Computed values

[r2SCAN+rVV10] GdMgIn [P-62m] (remark: the magnetic order is undecided): maximum atomic magnetic moment μ_max = 7.23 Bohr magnetons, magnetization = 0.00 T, magnitude of the spin polarisation of the Fermi-level density of states = 0.00 %, energy gain of the FM state over the most stable alternative spin configuration = -32 meV per magnetic atom
[DFT-r2SCAN] Fe3Al8 [C2/c]: maximum atomic magnetic moment μ_max = 1.18 Bohr magnetons, magnetization = 0.00 T, magnitude of the spin polarisation of the Fermi-level density of states = 0.00 %, energy gain of the FM state over the most stable alternative spin configuration = -53 meV per magnetic atom
[r2SCAN+U] Ba16Co15TiO48 [P-1] (remark: the magnetic order is undecided): maximum atomic magnetic moment μ_max = 0.96 Bohr magnetons, magnetization = 0.03 T
[DFT-r2SCAN] SmMn2Ge2 [I4/mmm] (remark: 4f moments left out): maximum atomic magnetic moment μ_max = 3.61 Bohr magnetons, magnetization = 0.00 T, magnitude of the spin polarisation of the Fermi-level density of states = 0.00 %, energy gain of the FM state over the most stable alternative spin configuration = -67 meV per magnetic atom; vs measured: net moment 0.74 μB/atom (roughly, at 2 K, by vibrating-sample magnetometry, on a single crystal)
[DFT-r2SCAN] ZnScCrS4 [Imma]: maximum atomic magnetic moment μ_max = 2.76 Bohr magnetons, magnetization = 0.00 T, energy gain of the FM state over the most stable alternative spin configuration = -9 meV per magnetic atom
[r2SCAN+U+rVV10] CuZn(OH)3Cl [P21/m]: maximum atomic magnetic moment μ_max = 0.72 Bohr magnetons, magnetization = 0.00 T, energy gain of the FM state over the most stable alternative spin configuration = -1 meV per magnetic atom
[DFT-r2SCAN] CuZn3O(PO4)2 [C2/m]: maximum atomic magnetic moment μ_max = 0.72 Bohr magnetons, magnetization = 0.00 T, energy gain of the FM state over the most stable alternative spin configuration = -12 meV per magnetic atom
[DFT-r2SCAN] LaScSb [I4/mmm]: maximum atomic magnetic moment μ_max = 0.66 Bohr magnetons, magnetization = 0.24 T, magnitude of the spin polarisation of the Fermi-level density of states = 28 %, energy gain of the FM state over the most stable alternative spin configuration = 7 meV per magnetic atom
[DFT-r2SCAN] ZrFe6Al6 [Immm]: maximum atomic magnetic moment μ_max = 2.24 Bohr magnetons, magnetization = 0.78 T, magnitude of the spin polarisation of the Fermi-level density of states = 10 %, energy gain of the FM state over the most stable alternative spin configuration = 5 meV per magnetic atom
[B3LYP] Cd11V(CN2)12 [C2/m] (remark: the magnetic order is undecided): maximum atomic magnetic moment μ_max = 2.35 Bohr magnetons, magnetization = 0.05 T
[DFT-r2SCAN] Zr4AlN2 [P63/mmc] (remark: the magnetic order is undecided): maximum atomic magnetic moment μ_max = 0.07 Bohr magnetons, magnetization = 0.06 T, magnitude of the spin polarisation of the Fermi-level density of states = 30 %
[DFT-r2SCAN] In6ReO12 [R-3] (remark: the magnetic order is undecided): maximum atomic magnetic moment μ_max = 0.44 Bohr magnetons, magnetization = 0.05 T, energy gain of the FM state over the most stable alternative spin configuration = -1 meV per magnetic atom
[r2SCAN+rVV10] MnTiSe5 [P21/m]: maximum atomic magnetic moment μ_max = 3.23 Bohr magnetons, magnetization = 0.00 T, energy gain of the FM state over the most stable alternative spin configuration = -1 meV per magnetic atom
[DFT-r2SCAN] U2Ir3Ga [P63/mmc]: maximum atomic magnetic moment μ_max = 1.67 Bohr magnetons, magnetization = 0.43 T, magnitude of the spin polarisation of the Fermi-level density of states = 25 %, energy gain of the FM state over the most stable alternative spin configuration = 11 meV per magnetic atom
[DFT-PBEsol] ZrMnFe [Amm2]: maximum atomic magnetic moment μ_max = 1.28 Bohr magnetons, magnetization = 0.00 T, magnitude of the spin polarisation of the Fermi-level density of states = 0.00 %, energy gain of the FM state over the most stable alternative spin configuration = -7 meV per magnetic atom
[HSE06+D3] TaMo7F48 [Immm] (remark: the magnetic order is undecided): maximum atomic magnetic moment μ_max = 0.26 Bohr magnetons, magnetization = 0.01 T